Calculated properties

Task: estimate the r²SCAN result for GaP.
Answer: volume 20.6 Å³ per atom
In the lab, it shows a volume of 20.24 Å³/atom (diffraction).

Q: What does r²SCAN give for monoclinic Ta₂W₂Ge₃Si₅ in Pm, No. 6 (+3.6% axial strain in the [001] direction)?
A: The longest distance from Ge to its first shell of neighbours is 2.858 Å and the mean transverse strain is -0.430 %.